Simulation summary

Measurements on bulk NbNi2Al (Fm-3m) find a band gap of 0 eV (a metal, no gap). the (110) NbNi2Al surface in P4/mmm (13.7 Å film) was studied in HISS, where its calculated energy band gap equals 0.0 eV.